Calculated properties

As2MnP2Ru (space group P2, monoclinic) (2/2 SL) was studied in DFT (PBEsol), where its magnetic moment equals 0.17 μB per atom.

β-CCuNS (space group P6_3mc, hexagonal) was studied in r2SCAN meta-GGA, where its volume equals 16.9 Å³ per atom. As measured, CCuNS (Pbca) has a volume of 16.53 Å³/atom (diffraction).

Within HSE06 hybrid DFT, C49-Si2Ti is found to have a density of states within about 0.4 eV of the Fermi level of 0.210 states/eV per atom.

Within r2SCAN meta-GGA, O4SnZr (space group Pmmn, orthorhombic) (2/2 SL) is found to have a volume of 11.4 Å³ per atom.

HHoO (space group F-43m, cubic) was studied in HSE06 hybrid DFT, where its computed band gap equals 4.79 eV.

Bi2TaNbO8 (space group P2) (1 + 1 superlattice) was studied in MS2 (remark: doubtful: it includes the strain energy of another functional's geometry), where its formation energy equals -2.17 eV per atom.

A 2D form of CaClSTl (parallel-stacked bilayer, Tl on top of Ca) was studied in rev-vdW-DF2, where its binding energy of the two layers equals 0.172 J/m².

Within HSE06 hybrid DFT, Hf3Nb3Sn2 (space group R-3) (2 + 2 superlattice) is found to have a density of states within about 0.4 eV of the Fermi level of 0.702 states/eV per atom.